| Formula | Space group | Case | Functional | Mean atomic volume [Å³ per atom] | experimental value |
|---|---|---|---|---|---|
| Ba2OTe | P3m1, trigonal | at 1.5 GPa | PBEsol+D3 | 35 | Ba2OTe (P4/nmm) at ambient pressure: volume = 31.49 Å³/atom (200 K, diffraction) |
| CoPtGeSi | P4mm, tetragonal | - | LDA | 13 | - |
| ordered AlP0.2As0.8 | I-4, tetragonal | -3% biaxial strain in the (001) plane | GFN1-xTB (tight binding) | 21 | - |
| SnPb4Si | P3m1 | - | PBE | 38 | - |
| W2Nb3 | Fmmm, orthorhombic | +2% biaxial strain in the (001) plane | PBEsol | 17 | - |
| Sm2Cu9Mn3P7 | Pm, monoclinic | - | PBE | 14 | Sm2Cu9Mn3P7 (P-6): volume = 14.62 Å³/atom (173 K, diffraction) |
| MgZn5O6 | P3m1, trigonal | -2% uniaxial strain along [1-100] | rigid-ion Morse (force field) | 12 | - |
| ordered In0.75Al0.25P | P-43m, cubic | -1.2% biaxial strain in the (001) plane | WC | 24 | - |
| ordered W0.5Mo0.5Se2 | Pmmn, orthorhombic | -0.5% biaxial strain in the (010) plane | GFN1-xTB (tight binding) | 19 | - |
| VNbO4 | Pmma, orthorhombic | +3% uniaxial strain along [010] | MACE-MPA-0 (machine-learned potential) | 19 | - |
| ordered Sb2S0.5SeTe1.5 | Cm, monoclinic | +2% biaxial strain in the (001) plane | PET-OMAD-S+D3(BJ) (machine-learned potential) | 27 | - |
| Ti2NbTa2C5 | R3m | +0.5% biaxial strain in the (10-10) plane | PBE | 11 | - |